We ran PET-MAD-S 1.6 (machine-learned potential) on Mg$_4$Pt$_2$PdIn in C2/m, #12 and found that its volume is 16.8 Å³/atom.

We ran PET-OMAD-S (machine-learned potential) on kesterite Cu2ZnSiS4 in I-4 and found that its volume is 17.6 Å³/atom. Experimentally, Cu2ZnSiS4 (Pmn21) has a volume of 18.26 Å³/atom (296 K, diffraction).

We ran r2SCAN meta-GGA on KPrO$_2$ in R$\bar{3}$m, #166 and found that its volume is 17.6 Å³/atom. In the lab, KPrO2 (R-3m) shows a volume of 17.83 Å³/atom (diffraction).

We ran r2SCAN meta-GGA on La4Ag6CuNi in Fmm2 and found that its volume is 23.6 Å³/atom.

When vacancy-ordered double perovskite cesium hafnium bromide in Fm$\bar{3}$m, #225 is calculated with DFT (PBEsol), the volume is 34.8 Å³/atom.

We ran r2SCAN meta-GGA on AlB7Sb8 in Imm2 and found that its volume is 20.6 Å³/atom.

We ran DFT (PBEsol) on MnNi$_6$In in P4/mmm, #123 and found that its volume is 11.6 Å³/atom.

We ran r2SCAN+rVV10 on BaPbTi$_2$O$_6$ in Pmm2, #25 and found that its volume is 12.6 Å³/atom.

We ran r2SCAN meta-GGA on Ti$_3$CrCuTe$_8$ in R3m, #160 and found that its volume is 27.0 Å³/atom.

When BaSbAs in P3m1 is calculated with r2SCAN meta-GGA, the volume is 32.8 Å³/atom.

When BaIrGe in P2$_1$3, #198 is calculated with r2SCAN+D3(BJ)-ATM, the volume is 25.4 Å³/atom.

We ran r2SCAN meta-GGA on beryllium diphosphide (BeP$_2$) in P2$_1$/c, #14 and found that its volume is 16.3 Å³/atom.

We ran MACE-MPA-0 (machine-learned potential) on BaPtAuBiSb in P2$_1$/m, #11 and found that its volume is 27.2 Å³/atom.

We ran r2SCAN meta-GGA on Zr$_2$Co$_2$Ga in C2/m, #12 and found that its volume is 15.7 Å³/atom.

When ZrTaSe$_2$Te$_2$ in C2/m, #12 is calculated with r2SCAN+D3(BJ), the volume is 26.1 Å³/atom.

We ran PET-OMat-S (machine-learned potential) on FeIr$_2$Rh in I4/mmm, #139 and found that its volume is 13.5 Å³/atom.

We ran DFT (PBEsol) on Hf$_4$Zr$_4$Mo$_3$WIr$_4$ in P$\bar{4}$3m, #215 and found that its volume is 17.3 Å³/atom.

When MnFe2Co3 in P4/mmm is calculated with MACE-MPA-0 (machine-learned potential), the volume is 11.7 Å³/atom.

When CuAg2TaSSe3 in Cm is calculated with PET-OMat-S+D3(BJ) (machine-learned potential), the volume is 25.4 Å³/atom.

We ran r2SCAN meta-GGA on NbRh in Pmma and found that its volume is 15.7 Å³/atom. Experiment gives it a volume of 15.25 Å³/atom (diffraction).

When CuInO3 in R3m is calculated with MACE-MPA-0 (machine-learned potential), the volume is 11.8 Å³/atom.

We ran vdW-DF-cx on Ti$_6$TlSnC$_2$ in Fm$\bar{3}$m, #225 and found that its volume is 15.1 Å³/atom.

We ran r2SCAN meta-GGA on TaW$_3$Mo$_4$ in Immm, #71 and found that its volume is 16.0 Å³/atom.

When Ti$_2$TaCo$_3$ in P4/mmm, #123 is calculated with SevenNet-l3i5 (machine-learned potential), the volume is 13.5 Å³/atom.